Computed values

Q: What does HSE06 give for GeSi7C2 in Imm2, no. 44 (+1.5% [010]/[001] shear strain)?
A: The average DOS within approximately ±0.2 eV of the Fermi level is 0.043 states/eV per atom, the E(ε) − E(0) is 1.226 meV atom⁻¹ and the shear stress is 1.671 GPa.

Q: What does PBEsol give for Sr2Bi2O2Se3 in C2/m, no. 12 (+3% biaxial strain parallel to (001))?
A: The V/N is 25.0 Å³/atom.
In experiments on unstrained Sr2Bi2O2Se3 (P21/c), the volume is 24.33 Å³/atom (295 K, diffraction).

Task: estimate the HSE06+D3 result for C7H6FN3O4S2 in P1, no. 1 (+2.4% biaxial strain parallel to (001), zero out-of-plane strain).
Answer: calculated band gap 4.67 eV

Task: estimate the BEEF-vdW result for Y4PdAu2Zn in R-3m, no. 166.
Answer: average DOS within approximately ±0.2 eV of the Fermi level 0.642 states/eV per atom

Q: What does SevenNet-0+D3(BJ) (machine-learned potential) give for Rb2PbSb2 in Ibam, no. 72?
A: The heat of formation is -0.25 eV atom⁻¹.

Q: What does MACE-MPA-0 (machine-learned potential) give for Nb2O5 in Pmma, no. 51 (-1% biaxial strain parallel to (001))?
A: The V/N is 13.0 Å³/atom.
Experimentally, unstrained Nb2O5 (C2/c) has a volume of 11.91 Å³/atom (diffraction).

Task: estimate the HSE06 result for SrPbO3 in R-3c, no. 167 (remark: doubtful).
Answer: hole effective mass (harmonic mean over directions) 0.822 m_e

Task: estimate the r²SCAN result for Co2Cu4Al in R3m.
Answer: average DOS within approximately ±0.2 eV of the Fermi level 0.487 states/eV per atom, degree of spin polarisation around E_F -34.79 % and largest local spin magnetic moment μ_spin 1.964 μ_B

Q: What does optB86b-vdW give for C4Br4S3 in P-1, no. 2?
A: The calculated minimum direct band gap is 1.543 eV.

Task: estimate the r²SCAN result for Ni2Ge3Si in Aem2 (at 4.5 GPa).
Answer: average DOS within approximately ±0.4 eV of the Fermi level 0.328 states/eV per atom

Q: What does SevenNet-l3i5 (machine-learned potential) give for Pb3SeO6 in R-3, no. 148?
A: The elastic modulus C44 is 26.12 GPa, the Voigt-Reuss-Hill Poisson ratio ν_VRH is 0.346, the longitudinal sound velocity v_l (polycrystalline) is 3.411 km s⁻¹, the speed of sound (shear waves, polycrystal) is 1.655 km s⁻¹ and the Θ_D (elastic) is 224.1 K.

Task: estimate the PBEsol result for Ag3AuZn2O8 in P-1, no. 2.
Answer: heat of formation -0.41 eV atom⁻¹